Calculated properties

calcium titanium oxide (Ca3Ti2O7) (I4/mmm, #139)
functional: r2SCAN
calculated smallest direct gap: 2.714 eV
experiment: Ca3Ti2O7 (Cmc21): band gap = 3.94 eV (single crystal, 300 K, optical absorption)

Ge2S3H2 (R-3, #148)
functional: GW (G0W0 from PBEsol)
calculated smallest direct gap: 4.288 eV

Mg2SiS4 (P-3m1, #164), +1% strain applied along the [11-20] axis
functional: PBE0
calculated smallest direct gap: 4.067 eV

cesium magnesium zinc phosphide (Cs2MgZnP2) (P-4m2, #115)
functional: HSE06
calculated smallest direct gap: 1.520 eV

Pb3Hg4Se2Te5 (R3m, #160)
functional: PBEsol+D3(BJ)
calculated smallest direct gap: 0.415 eV

Ga2Se2S (R3m, #160)
functional: HSE06
remark: doubtful: the cells may differ in a second way, such as a distortion that only some of them made, so their differences needn't come from the stated change
calculated smallest direct gap: 1.958 eV
orientationally averaged effective hole mass (harmonic average): 0.685 m_0

beta-SnS, +3% biaxial strain parallel to (001)
functional: r2SCAN
calculated smallest direct gap: 1.058 eV
experiment: unstrained SnS (Pnma): smallest direct gap = 1.23 eV (20 K, photoreflectance)

gallium vanadium sulfide (GaVS4) (Pnc2, #30)
functional: HSE06
remark: doubtful: this method may have relaxed the cell to another structure than the given one
calculated smallest direct gap: 0.744 eV

magnesium cadmium tin oxide (MgCdSn2O6) (R3, #146)
functional: DD-RSH-CAM
calculated smallest direct gap: 4.786 eV

CS2 (R-3c, #167)
functional: HSE06+D3
calculated smallest direct gap: 4.272 eV

lithium uranium oxide (Li4UO5) (I4/m, #87)
functional: M08-SO
calculated smallest direct gap: 8.127 eV

β-SbO2
functional: M06-HF
calculated smallest direct gap: 10.07 eV
experiment: SbO2 (Pna21): band gap = 3.26 eV (powder, UV-vis absorption at room temperature)